First-principles data

At the AMSET without the carriers' screening of phonons (r2SCAN's bands fitted to HSE06's, with spin-orbit coupling) level, Ga4GeSb2Se (space group I-42m, tetragonal) shows a Seebeck coefficient calculated with AMSET at 600 K and an electron concentration of 10¹⁹ cm⁻³ of -201 μV K⁻¹, an intrinsic electron–polar-phonon scattering rate at 600 K of 15.4 per ps and a POP share of the total electron scattering rate at 600 K (pure crystal) of 87 %. According to r2SCAN+U, PbCu3Mg3Cd2V6O24 (space group P1) has a K0 of 97 GPa. According to r2SCAN, without spin-orbit coupling, Dy2GeI2 (space group R-3m, rhombohedral) has an effective mass of electrons of 0.32 m_0. At the r2SCAN level, Co2TiGe (space group F-43m) shows a calculated E_gap of 0.0 eV. At the r2SCAN level, SiTeY2 (space group I41/amd, tetragonal) shows a shear elastic modulus of 42 GPa and a Young's modulus of 104 GPa. At the HSE06 level, kesterite-type Cu2GeS4Zn shows a ΔHf of -0.6 eV atom⁻¹. At the r2SCAN+U level, Mg2NiTa2O8 (space group C2/c) (remark: without scattering by spins) shows a lattice thermal conductivity along the a axis at 300 K from the Boltzmann transport equation with r2SCAN+U of 4.98 W/(m K), a b-axis κL at 300 K from the phonon BTE with r2SCAN+U of 5.23 W/(m K), a phonon thermal conductivity in the c direction at 300 K from the BTE with r2SCAN+U force constants of 6.81 W/(m K), a maximum directional κL at 300 K from the r2SCAN+U phonon Boltzmann transport equation of 6.97 W/(m K) and an orientation-averaged κph at 300 K with all elements monoisotopic (Boltzmann transport, r2SCAN with a Hubbard U correction) of 5.70 W/(m K). According to r2SCAN+rVV10, a (201)-oriented surface of Bi2TeTl (space group P4/mmm, tetragonal) (remark: perhaps lowered by a distortion) has a specific surface energy of 0.4 J/m2. According to r2SCAN, a (20-21)-oriented surface of Mn3Pt (space group P63/mmc, hexagonal) has a specific surface energy of 1.6 J/m2. According to r2SCAN, the (110) surface of Cu2HgGeSe3S (space group Cm) has a specific surface energy of 0.4 J/m2. At the r2SCAN+rVV10 level, Ge2ThZn (space group I4/mmm, tetragonal) shows a ΔHf of -0.6 eV atom⁻¹. At the the Bethe-Salpeter equation for an X-ray absorption spectrum (on r2SCAN's bands) level, BrNO (space group P21/c, monoclinic) shows a σ_abs at the first N K-edge XAS peak (BSE) of 13.85 Mb. According to r2SCAN, Y3PdO (space group Cmcm) (remark: the magnetic order is undecided) has a net magnetic moment μ of 0.0 μ_B/atom. According to HSE06, Ca4YO(BO3)3 (space group Cm) (window: 50 90) has a HSE06-calculated position of the strongest infrared absorption line in the range 50 to 90 cm⁻¹ of 63 1/cm, an IIR (strongest line within 50–90 cm⁻¹, HSE06) of 10 km/mol per formula unit, a HSE06 integrated infrared intensity per unit volume over the 50–90 cm⁻¹ region of 0.05 km/mol per Å³, an IR intensity ratio I_peak/ΣI (strongest line within 50–90 cm⁻¹ over all lines in the full spectrum, HSE06) of 0.00 % and a highest Γ-point phonon frequency without LO–TO splitting (HSE06) of 1380 1/cm. According to r2SCAN, chalcopyrite ZnSnAs2 (space group I-42d) (temperature: 300) has a LTC in the direction of easiest heat flow at 300 K from the phonon Boltzmann equation at the r2SCAN level of 18.13 W/(m K), a r2SCAN-BTE orientationally averaged lattice thermal conductivity at 300 K in the isotopically pure limit of 17.86 W/(m K), a r2SCAN BTE 4ph share of heat-carrying phonon scattering at T = 300 K of 10.3 %, a κ-weighted median phonon MFP (r2SCAN, BTE, 300 K) of 240.6 nm, a κph,a (300 K, r2SCAN BTE) of 17.07 W/(m K) and a b-axis κl at T = 300 K obtained by solving the BTE with the r²SCAN functional of 17.07 W/(m K). In the lab, ZnSnAs2 (I-42d) shows a thermal conductivity of 15 W/(m K) (chalcopyrite, 300 K). At the HSE06 with spin-orbit coupling level, LaN3W (space group R3m, rhombohedral) shows a HSE06 spin splitting at the conduction band minimum of 234 meV, an energy gap Eg from the HSE06 hybrid functional with spin–orbit interaction of 1.28 eV, a HSE06 spin-splitting energy ΔE at the VBM of 0.000 meV, a linear spin-splitting coefficient at the valence band maximum (HSE06) of 0.00 eV Å, a direct–fundamental bandgap difference ΔEg in HSE06 with SOC of 1.11 eV and a valence-band-edge valley splitting calculated with HSE06 of 0.000 meV. Experiment gives LaN3W (R3c) a band gap of 1.2 eV (powder). At the a fit to the RPA's screening (on r2SCAN's bands) level, RbCu2TaSe4 (space group Ama2) shows an inverse screening length μ of 1.22 Å⁻¹. At the r2SCAN level, CuAlSnS4 (space group Imma) shows a shear elastic modulus of 45 GPa and a Young's modulus of 114 GPa. At the Boltzmann equation in r2SCAN+D4 level, GaS2 (space group P-1, triclinic) shows a relative coherence contribution to the lattice thermal conductivity at 300 K (BTE, r2SCAN) of 1.35 %, a BTE-calculated mean phonon thermal conductivity κph at 300 K using the r²SCAN functional of 6.67 W/(m K), a mean fractional phonon linewidth ⟨Γ/ω⟩ at T = 300 K from vdW-corrected r²SCAN of 1.8 %, a lattice thermal conductivity along the least conductive direction at 300 K (BTE, r2SCAN) of 1.09 W/(m K) and a r2SCAN+rVV10 anisotropy ratio (max/min) of the lattice thermal conductivity at 300 K of 10.7. According to r2SCAN, D022 Ga3Nb has an Ep,mid/Ep,max of the three principal plasma energies of 0.91, an integrated solar absorptance A_sol of an optically flat surface of 48 %, a plasmonic FOM (−Re ε/Im ε) at 1064 nm of 0.00, a power reflection coefficient at 1064 nm of 48 % and a reflectance difference between polarizations at 1064 nm of 6 points. At the r2SCAN level, Au4Rb3 (space group Cmcm, orthorhombic) shows a width of the energy window where the principal components of Re ε differ in sign of 0.00 eV, a C*ab of 6, a lightness in CIE L*a*b* colour space of 69, a red–green coordinate a* of -5, a b* value of 3 and a minimum plasma energy over polarizations of 1.91 eV. According to r2SCAN+rVV10, La4Ge2I3 (space group P-3m1) has a net magnetic moment μ of 0.0 μ_B/atom. According to r2SCAN+rVV10, Al3As2CuSe2 (space group P-4m2, tetragonal) has a calculated E_gap of 1.4 eV. According to the bands' velocities (r2SCAN, with PBEsol's spin-orbit correction), rock-salt YBi (space group Fm-3m) has an unscreened free-carrier plasma energy (r2SCAN meta-GGA, any SOC correction included) of 2.11 eV.